Simulation summary

- Sn3GaZr5 (space group P63/mcm), As substitutional on Sn (As_Sn), 1 in 12: HSE06 hybrid DFT electronic density of states near the Fermi level (within about 0.4 eV) 0.481 states/eV per atom
- InS (space group Pnnm), Y substitutional on In (Y_In), 1 in 16: HSE06 hybrid DFT calculated largest energy gap near the Fermi level 1.632 eV, calculated HOMO-LUMO gap 1.632 eV [expt.: undoped InS (Pnnm): band gap 1.9 eV (single crystal, 300 K, optical measurements)]
- ZnPdLa2 (space group P21/m), neutral La vacancy (V_La) (next to 3 Pd and 4 Zn), 32-atom cell: r2SCAN+rVV10 electronic density of states near the Fermi level (within about 0.4 eV) 0.896 states/eV per atom
- Cr5Mo4 (space group I4/mmm), (110) surface plane, 6.3 Å film: DFT (PBEsol) calculated electronic band gap 0.00 eV